DFT results

* Fe7Pt8Mn (space group Cmmm): SevenNet-0 (machine-learned potential) formation energy -0.18 eV per atom
* tetragonal TiSnYb2O6 (space group P4/mmm, tetragonal): MACE-MPA-0 (machine-learned potential) formation energy -2.84 eV per atom
* 2H-tungsten disulfide (space group P63/mmc, hexagonal): LDA (remark: without LO-TO splitting) highest zone-center phonon 441 cm⁻¹; vs measured: highest zone-centre phonon 438 cm⁻¹ (at 300 K, by infrared reflectance, on a pressed pellet)
* orthorhombic GaIn3PAs3 (space group Pmm2, orthorhombic), uniaxially strained by -0.75% along [100]: PET-OMat-S (machine-learned potential) volume 27.3 Å³ per atom
* rhombohedral SnCo2CaO6 (space group R32, rhombohedral): PET-OMat-S (machine-learned potential) volume 10.3 Å³ per atom
* Bi2S3 (bismuth sulfide), 2D sheet, constrained to the Bi2Se3 lattice: revPBE+D3 theoretical smallest direct gap 1.354 eV
* rhombohedral ordered AlAs0.25Sb0.75 (space group R3m, rhombohedral): PBE formation energy -0.24 eV per atom
* monoclinic Bi2Pb2Te5 (space group Cm, monoclinic): PBE (remark: doubtful: it includes the strain energy of another functional's geometry) formation energy -0.24 eV per atom; vs measured: Bi2Pb2Te5 (P-3m1): formation enthalpy -225 kJ/mol
* orthorhombic BiZr3N (space group Cmcm, orthorhombic): PBE volume 19.2 Å³ per atom
* In6Ga2Se5S3 (space group P3m1), -3% uniaxial strain along [1-100]: LDA theoretical band gap 0.41 eV
* Ba2InSbO6 (space group P4/mmm): LDA volume 13.9 Å³ per atom
* AlGaO3 (space group R3c): PBE theoretical smallest direct gap 3.604 eV; vs measured: AlGaO3 (alloy, R-3c): band gap 6.45 eV (film, XPS energy-loss onset)
* rock-salt barium sulfide, +1% biaxial strain parallel to (001): HSE06@PBE theoretical band gap 3.04 eV; vs measured: unstrained BaS (Fm-3m): band gap 4.0 eV
* monoclinic ordered Ge0.125Si0.875 (space group Cm, monoclinic), +1.2% biaxial strain parallel to (001): PBEsol (remark: doubtful: the gap is so narrow that the bands may be inverted) electron effective mass 0.26 electron masses
* 6H-silicon carbide (space group P63mc, hexagonal), starting from the P63mc structure: SevenNet-0+D3(BJ) (machine-learned potential) energy relative to the R3m structure 0.19 meV/atom
* cubic Ag4NBr (space group P-43m, cubic): revPBE (remark: without LO-TO splitting) highest zone-center phonon 518 cm⁻¹
* monoclinic ordered In0.5Al0.5N (space group Cm, monoclinic), +2.4% biaxial strain parallel to (100): HSE06@PBE theoretical band gap 2.05 eV; vs measured: In0.5Al0.5N (alloy, wurtzite, P63mc): optical gap 2.56 eV (film, sputtered on sapphire, degenerate n-type 10^20-10^21 cm-3, Burstein-Moss shifted)
* tetragonal NiNa2O2 (space group I4/mmm, tetragonal): MACE-MPA-0 (machine-learned potential) (remark: not the ground state) volume 14.6 Å³ per atom; vs measured: NiNa2O2 (Cmc21): volume 11.84 Å³/atom (diffraction)
* cubic AuPtNb6 (space group Pm-3, cubic), -2.4% biaxial strain parallel to (001): LDA density of states within about 0.2 eV of the Fermi level 1.185 states/eV per atom
* tetragonal LiCo4PBi2 (space group P4/mmm, tetragonal): MACE-MPA-0 (machine-learned potential) formation energy -0.02 eV per atom
* ScCu2InO4 (space group P-3m1): PBEsol elastic constant C33 366.1 GPa, elastic constant C44 18.57 GPa, Poisson's ratio (Hill average) 0.366, longitudinal speed of sound in a polycrystal 5.959 km/s, transverse speed of sound in a polycrystal 2.739 km/s, elastic Debye temperature 389.5 K
* antiperovskite AlSc3N, constrained to the Sc3InN lattice: MACE-MPA-0 (machine-learned potential) longitudinal speed of sound in a polycrystal 7.500 km/s, transverse speed of sound in a polycrystal 4.717 km/s, elastic Debye temperature 590.7 K
* orthorhombic NiPtCo2Fe4 (space group Amm2, orthorhombic), uniaxially strained by -1.2% along [100]: PBEsol volume 11.5 Å³ per atom
* tetragonal ordered Ga0.5Al0.5Sb (space group P-4m2, tetragonal): PBE0 (remark: doubtful: the step to a band edge, which was taken from another method's bands, may not hold here) theoretical band gap 1.53 eV
* tetragonal TiBe12 (space group I4/mmm, tetragonal): PET-OMat-S (machine-learned potential) formation energy -0.18 eV per atom
* tetragonal Al2LuLaO6 (space group I-42m, tetragonal), uniaxially strained by +3.6% along [001]: PBEsol electron effective mass 0.71 electron masses
* monoclinic ZnBeSTe (space group Cm, monoclinic), -0.8% biaxial strain parallel to (001): r2SCAN theoretical band gap 1.98 eV
* monoclinic Ti2ScYO7 (space group C2, monoclinic): PBEsol shortest distance from Sc to its first shell of neighbours 2.073 Å, longest distance from Sc to its first shell of neighbours 2.205 Å
* Zr2Ga3Al3 (space group P-4m2): PET-OMAD-S (machine-learned potential) (remark: without LO-TO splitting) highest zone-center phonon 305 cm⁻¹
* orthorhombic TlNbO3 (thallium niobate) (space group Pbcm, orthorhombic): PBEsol (remark: doubtful) lattice constant c 5.788 Å
* tetragonal Na2KPS4 (space group I-42m, tetragonal): HSE06@PBE theoretical band gap 3.77 eV
* rhombohedral ordered Ge0.2Si0.8C (space group R3m, rhombohedral): GFN1-xTB (tight binding) volume 11.5 Å³ per atom